| crystal | space group | system | functional | remark | result | observed |
|---|---|---|---|---|---|---|
| Sc4AlN5 | R-3m | +1.2% biaxial strain in the (0001) plane | PET-OMAD-S (machine-learned potential) | - | cell volume per atom 10.8 Å^3/atom | - |
| CoAuAl | P3m1, No. 156 | - | SevenNet-0 (machine-learned potential) | - | G_VRH 41.43 GPa; modulus of elasticity (Hill average) 114.5 GPa; C11 230.3 GPa; C12 158.4 GPa; C13 106.9 GPa; C33 247.2 GPa | - |
| Pd₆Ge₂Si | P6̄, No. 174 | applied [0001]–[112̄0] shear of +0.75% | DFT (PBE) | - | average DOS within approximately ±0.2 eV of the Fermi level 0.225 states/eV per atom; energy relative to the unstrained structure 0.173 meV atom⁻¹; τ 0.575 GPa | - |
| B2 TiNi | Pm-3m | - | EAM (force field) | without LO-TO splitting | highest Γ-point phonon frequency 267 1/cm | - |
| CoNiSi₂ | Pmn2₁, No. 31 | biaxial ε∥ = -1%, (100) plane | DFT (PBE) | - | average DOS within approximately ±0.2 eV of the Fermi level 0.341 states/eV per atom; energy relative to the unstrained structure 0.940 meV atom⁻¹; average in-plane stress (σxx + σyy)/2 (tensile > 0) -1.226 GPa | - |
| VAu₄ | I4/m, No. 87 | - | DFT (PBE) | - | average DOS within approximately ±0.2 eV of the Fermi level 0.893 states/eV per atom; spin polarization ratio near the Fermi energy 65.78 %; highest spin magnetic moment among all atomic sites 1.878 μB | ordered moment = 1 μB (for V, pulsed-field magnetization) |
| CdMgSSe | R3m, No. 160 | - | DFT-LDA | - | cell volume per atom 24.6 Å^3/atom | - |
| wurtzite GaN | P63mc | +1% biaxial strain in the (0001) plane | DFT (PBEsol) | without LO-TO splitting | highest Γ-point phonon frequency 669 1/cm | unstrained GaN (P63mc): highest zone-centre phonon = 692 cm⁻¹ (300 K, inelastic x-ray scattering) |